MoCsO₂F₃ [Imma, #74] by PBE -> volume 19.8 Å³ per atom; vs measured: volume = 17.89 Å³/atom (diffraction)
Mn2Be12C7 [R-3] by r2SCAN -> volume 7.6 Å³ per atom
BiNa₂Sb [P2₁/c, #14] by r2SCAN+rVV10 -> volume 30.0 Å³ per atom
AlMgLiF₆ [P4₂nm, #102] by r2SCAN -> volume 10.0 Å³ per atom
Th3Ni3As4 [I-43d] by r2SCAN+rVV10 -> volume 19.2 Å³ per atom
AlZrHf₂N [Cmcm, #63] by r2SCAN -> volume 16.9 Å³ per atom
Al₂CsF₇ [Pmma, #51] by r2SCAN+rVV10 -> volume 14.2 Å³ per atom
Ti4Mo2IrCu [P4/mmm] by r2SCAN -> volume 15.0 Å³ per atom
Pd₃BrCl₅ [P1, #1] by r2SCAN+rVV10 -> volume 23.3 Å³ per atom
SnBaLi₂Se₄ [I-42m, #121] by r2SCAN -> volume 27.3 Å³ per atom
BeSiP₂O₈ [C2, #5] by r2SCAN -> volume 12.3 Å³ per atom
AlGaMgS₄ [P4₁22, #91] by HSEsol -> volume 18.3 Å³ per atom
UCuSr₂O₆ [P2/m, #10] by r2SCAN+U -> volume 13.7 Å³ per atom
Pd₆GeSi₂ [P-62m, #189] by r2SCAN -> volume 14.5 Å³ per atom
K3NpMo2O10 [P-1] by r2SCAN -> volume 17.7 Å³ per atom
V₄NbHf [F-43m, #216] by PBE -> volume 15.7 Å³ per atom
Ir₄U₃Ge₄ [Immm, #71] by r2SCAN -> volume 18.2 Å³ per atom
RhCrSbO₆ [P4₂nm, #102] by r2SCAN+U -> volume 10.7 Å³ per atom
Sc2InGa [Fm-3m] by r2SCAN -> volume 20.6 Å³ per atom
lead bromoiodide [Pnma, #62] by rev-vdW-DF2 -> volume 33.8 Å³ per atom
HAsOBr2 [P-1] by r2SCAN+D4 -> volume 23.8 Å³ per atom
PdMgLi₂ [Fm-3m, #225] by PBE -> volume 15.5 Å³ per atom
Mn₄Cu₃NaO₁₂ [Im-3, #204] by r2SCAN -> volume 9.1 Å³ per atom
LiRbSb₂O₆ [P-1, #2] by r2SCAN+rVV10 -> volume 13.8 Å³ per atom